PBEsol predicts that GeHfO4 (space group F-43m, #216) has a polycrystalline P-wave velocity of 6.096 km s⁻¹, a vt (polycrystal) of 2.300 km s⁻¹ and a ΘD (elastic) of 263.3 K.
PBEsol predicts that a 2D sheet of ZrNCl (+0.75% uniaxial strain in its plane, at right angles to a shortest lattice vector) has a computed direct gap Eg,dir of 2.061 eV.
In experiments on GaP (F-43m), the volume is 20.24 Å³/atom (diffraction). PBE gives GaP a mean atomic volume of 20.9 Å³ per atom.
PBE+D3(BJ) predicts that AgZn5AlSn (space group R3m, #160) has a near-Fermi-level density of states (DOS, window half-width ≈ 0.2 eV) of 0.325 states/eV per atom.
PBEsol predicts that TiTaW6 (space group Pmmm) has a formation energy per atom of -0.08 eV atom⁻¹.
HSE06 gives La2ScAlO6 (space group I4/m, #87) (+3% biaxial strain in the (001) plane) a computed band gap of 5.14 eV.
SevenNet-0 (machine-learned potential) gives delta-WN (space group P-6m2) (+0.8% uniaxial strain along [1-100]) an elastic strain energy of 0.621 meV atom⁻¹ and a σ_uniaxial (tensile > 0) of 2.393 GPa.
SevenNet-0 (machine-learned potential) gives Mn3Pt3Ni2 (space group P4mm) (remark: not the ground state) a compression modulus of 221 GPa.
PET-MAD-S 1.6 (machine-learned potential) predicts that WMoGe2Si2 (space group Amm2) (+0.5% biaxial strain in the (001) plane) has a mean atomic volume of 14.3 Å³ per atom.
rSCAN predicts that a 2D sheet of CuF2 (+2.4% biaxial strain in its plane) has a net magnetization of 0.33 μB/atom.
PBE+D3(BJ) predicts that TaNbW2Se8 (space group P-6m2, #187) has a formation energy per atom of -0.68 eV atom⁻¹.
PET-OMat-S (machine-learned potential) gives HfNb7C2N6 (space group Pmm2, #25) (-3.6% biaxial strain in the (100) plane) an elastic strain energy of 67.58 meV atom⁻¹ and a mean biaxial stress (tension positive) of -28.96 GPa.
As measured, SnO (P4/nmm) has a volume of 17.46 Å³/atom (diffraction). rVV10 predicts that SnO (space group Pmn2_1, #31) has a mean atomic volume of 19.6 Å³ per atom.
MACE-MPA-0 (machine-learned potential) gives Li7NbO6 (space group R3, #146) a mean atomic volume of 9.6 Å³ per atom.
PET-MAD-S 1.6 (machine-learned potential) predicts that Ba2Hf2P3I3 (space group P-6m2, #187) has a lowest optical phonon frequency at Γ (imaginary shown as negative) of -62.66 cm-1.
r²SCAN gives ScBa2NbO6 (space group P4/mmm) (-1.6% biaxial strain in the (001) plane) a mean atomic volume of 13.8 Å³ per atom.
As measured, unstrained BN (hexagonal (h-BN), P63/mmc) has a band gap of 5.8 eV (reflection). GW (G0W0@PBE) predicts that h-BN (+2.4% biaxial strain in the (0001) plane) has a computed band gap of 4.79 eV.
PBEsol predicts that BaCaHf2O6 (space group Pm, #6) (+2.25% uniaxial strain along [010]) has an elastic strain energy of 4.733 meV atom⁻¹ and a σ_uniaxial (tensile > 0) of 4.826 GPa.
PBE gives IrPtSi4 (space group P4/mmm) (+3% shear strain between [100] and [001]) a mean nearest-neighbour distance of 2.475 Å, a distance from silicon to the closest atom in its first coordination shell of 2.465 Å and a first-shell Si bond distance (max.) of 2.940 Å.
LDA predicts that a 2D sheet of MgZnBr4 (on the lattice of MgCdBr4) has an electron affinity χ of 3.95 eV.
PBE gives Pt2AlO4 (space group Fd-3m) a mean atomic volume of 11.9 Å³ per atom.
PBE+D3(BJ) predicts that CdHgBr4 (space group P-4m2, #115) (-1% biaxial strain in the (001) plane) has a mean atomic volume of 33.0 Å³ per atom.
PET-OMat-S (machine-learned potential) gives W2CSi (space group R-3m, #166) (remark: without LO-TO splitting) a highest phonon wavenumber at q = 0 (without LO–TO splitting) of 643 cm-1.
PBE+D3(BJ) gives ReSSe (space group P-6m2) a mass per unit volume of 9.174 g/cc, a mean nearest-neighbour distance of 2.466 Å, a lattice parameter a of 3.175 Å and a mean bond length between the Re site and its 6 nearest neighbours of 2.466 Å.
Experiment gives HfO2 (P21/c) a volume of 11.53 Å³/atom (diffraction). PET-OMat-S (machine-learned potential) gives anatase HfO2 (space group I4_1/amd, #141) a mean atomic volume of 14.1 Å³ per atom.
RPBE+D3 predicts that InAlP2 (space group Pmn2_1, #31) has a me* of 0.21 m₀.
LDA gives CdZnO2 (space group P3m1, #156) (-1.5% biaxial strain in the (0001) plane, other dimensions held) an elastic strain energy of 5.282 meV atom⁻¹ and a mean biaxial stress (tension positive) of -4.308 GPa.
PBE gives LuLaSn6 (space group P4/mmm, #123) a mean atomic volume of 26.8 Å³ per atom.
PET-OMat-S+D3(BJ) (machine-learned potential) predicts that ZrTiO4 (space group I-4m2, #119) has a mean atomic volume of 12.9 Å³ per atom.
PET-OMat-S (machine-learned potential) predicts that Sn7Se6Te (space group C2/m) has a compression modulus of 43 GPa.
PBEsol predicts that AgHgN (space group P-6m2, #187) has a mass per unit volume of 9.690 g/cc, a mean nearest-neighbour distance of 2.143 Å, a lattice parameter a of 3.911 Å, a unit-cell parameter c of 4.173 Å and a mean bond length between the Hg site and its 3 nearest neighbours of 2.258 Å.
SCAN gives PbTaTe3 (space group P63/mmc) (at 3 GPa) a near-Fermi-level density of states (DOS, window half-width ≈ 0.2 eV) of 0.527 states/eV per atom.